DFT results

We ran LDA on Li2RbSb [No. 38] and found that its theoretical energy band gap is 0.62 eV.
We ran DD-r²SCANH on InGa$_7$Se$_6$S$_2$ [P3m1, No. 156] (at 0.5 gigapascals) and found that its theoretical energy band gap is 2.10 eV.
We ran HISS on CH$_4$ [C2/c, No. 15] (at 2 gigapascals) and found that its theoretical energy band gap is 10.40 eV.
When Ag$_2$PbSTe$_2$ [Cmc2$_1$, No. 36] (lattice fixed to that of Ag$_2$GeSTe$_2$) is calculated with HSE, the theoretical energy band gap is 0.00 eV.
When HfZr$_2$S$_2$Se$_4$ [P3m1, No. 156] ((0001) in-plane biaxial strain of +0.75%) is calculated with TASK, the theoretical energy band gap is 1.18 eV.
As measured, unstrained Sn (I41/amd) has a band gap of 0 eV (a metal, no gap). We ran HSE on white tin (Sn) ((110) in-plane biaxial strain of -1%) and found that its theoretical energy band gap is 0.00 eV.
In experiments on NbO2 (I41/a), the band gap is 0.88 eV. We ran HSE on rutile NbO$_2$ and found that its theoretical energy band gap is 0.00 eV.
We ran GGA-PBEsol on Tl$_2$Se$_3$ [C2/c, No. 15] and found that its theoretical energy band gap is 0.00 eV.
We ran HSE06+D3(BJ) on SnPt$_3$Se$_8$ [C2/m, No. 12] and found that its theoretical energy band gap is 0.41 eV.
We ran HSEsol on Sc$_2$SbSe [P4/mmm, No. 123] and found that its theoretical energy band gap is 0.00 eV.
When RuRhP [F$\bar{4}$3m, No. 216] is calculated with HSEsol, the theoretical energy band gap is 0.00 eV.
When Ta$_2$V$_3$Re [R$\bar{3}$m, No. 166] is calculated with HSE12s, the theoretical energy band gap is 0.00 eV.